Within N12-SX, SrO4Cl2 (space group Ccce) is found to have a calculated energy gap of 4.5 eV.
LiScSSe (space group Cc) was studied in PBEsol, where its bulk modulus equals 35 GPa.
Within TM, Co2FeAl (space group P4/mmm) is found to have a density of states N(E) averaged over approximately EF ± 0.2 eV of 0.302 states/eV per atom, a mean magnitude of the group velocity on the Fermi surface of 4.732 10⁵ m/s, a degree of spin polarisation around EF of 44.09 % and a largest on-site spin moment of 2.743 Bohr magnetons. As measured, CoFe0.5Al0.5 (Pm-3m) has an ordered moment of 2.68 μB (film, 10 nm, for Fe, 300 K, XMCD sum rules).
MgCd4Te5 (space group I-4m2) (-3% biaxial strain in the (001) plane) was studied in r²SCANh, where its calculated energy gap equals 2.0 eV.
Within SevenNet-0 (machine-learned potential), CsKPF6 (space group P3m1) is found to have a lowest zone-center optical phonon frequency (negative if imaginary) of -46.52 cm^-1.
K2ThSb2 (space group P-3m1) was studied in PBEsol, where its average volume per atom equals 37 Å3/atom.
Within HSE06, NbCo2Pt (space group Fm-3m) is found to have a formation energy per atom of -0.5 eV atom⁻¹.
Within PBEsol, MgZn4SeTe4 (space group Imm2) is found to have an arithmetic mean of the Voigt and Reuss shear moduli of 21.42 GPa, an E_Hill of 56.16 GPa, a ν_VRH of 0.311, a longitudinal acoustic velocity (polycrystalline average) of 3.853 km/s and a polycrystalline transverse sound velocity of 2.019 km/s.
Within N12, Hg3In3As2PSe3 (space group Cm) is found to have a max. Γ phonon freq. (computed cell) of 312.3 cm^-1 and a formation energy referenced to the R3m phases of HgInAsSe and HgInPSe of 0.425 meV per atom.
Ga2AlPAs2 (space group Imm2) was studied in PBEsol, where its longitudinal acoustic velocity (polycrystalline average) equals 5.527 km/s, its polycrystalline transverse sound velocity equals 3.177 km/s and its Debye temperature derived from elastic moduli equals 375.7 K.
Within HSE03, AuRh3 (space group P-6m2) is found to have a calculated energy gap of 0.0 eV.
RuCuAl (space group I4mm) was studied in HSE06, where its formation energy per atom equals -0.2 eV atom⁻¹.
Within HSE06, zinc-blende BP (space group F-43m) is found to have a calculated min. direct gap of 4.380 eV. As measured, BP (F-43m) has a smallest direct gap of 4.25 eV (film, photo- and electroreflectance).
Cd3S2Se (space group Immm) was studied in r2SCAN, where its calculated energy gap equals 0.3 eV.
Within PBEsol, NiAuTe (space group F-43m) (on the lattice of NiCuTe) is found to have a density of states N(E) averaged over approximately EF ± 0.2 eV of 0.395 states/eV per atom, a mean magnitude of the group velocity on the Fermi surface of 7.825 10⁵ m/s and a largest on-site spin moment of 0.000 Bohr magnetons.
Within r2SCAN, WPtCd (space group P4/nmm) (-1.5% biaxial strain in the (001) plane) (remark: without LO-TO splitting) is found to have a top zone-centre optical mode of 219 cm^-1.
Ba3SrGa4Si4 (space group P-6m2) was studied in r2SCAN (remark: without LO-TO splitting), where its top zone-centre optical mode equals 355 cm^-1.
Within PBEsol, K5H4Br (space group Immm) (remark: without LO-TO splitting) is found to have a top zone-centre optical mode of 705 cm^-1.
Within r2SCAN, C49 HfSi2 (space group Cmcm) (at 4 GPa) is found to have a density of states N(E) averaged over approximately EF ± 0.2 eV of 0.207 states/eV per atom.
Ca2PtSn (space group P4/mmm) was studied in r2SCAN, where its orientationally averaged unscreened plasma frequency equals 5.676 eV, its intraband plasma frequency ωp (E ∥ ab) equals 6.479 eV, its c-axis Drude plasma frequency equals 3.562 eV, its ⟨ρλ⟩ (orientational average) equals 15.90 10⁻¹⁶ Ω m², its basal-plane ρλ equals 12.66 10⁻¹⁶ Ω m² and its ρ0 × λ (∥ c) equals 32.53 10⁻¹⁶ Ω m².
Mg2PtSn (space group P63/mmc) was studied in PBEsol, where its C33 equals 170.2 GPa, its C44 equals 37.68 GPa, its ν_VRH equals 0.309, its longitudinal acoustic velocity (polycrystalline average) equals 4.323 km/s, its polycrystalline transverse sound velocity equals 2.273 km/s and its Debye temperature derived from elastic moduli equals 282.0 K.
Within PET-OMat-S (machine-learned potential), ScNi2Al (space group P4/mmm) is found to have a C44 of 66.27 GPa, a ν_VRH of 0.339, a longitudinal acoustic velocity (polycrystalline average) of 5.740 km/s, a polycrystalline transverse sound velocity of 2.836 km/s and a Debye temperature derived from elastic moduli of 393.9 K.
Within PBEsol, LaHfGe (space group P4/nmm) is found to have an orientationally averaged unscreened plasma frequency of 2.840 eV, an intraband plasma frequency ωp (E ∥ ab) of 2.923 eV, a c-axis Drude plasma frequency of 2.667 eV, a ⟨ρλ⟩ (orientational average) of 16.27 10⁻¹⁶ Ω m² and a basal-plane ρλ of 15.29 10⁻¹⁶ Ω m².
Within r2SCAN, Sr2AlO3H (space group I4mm) (+1.5% biaxial strain in the (110) plane) is found to have a static dielectric constant of 12.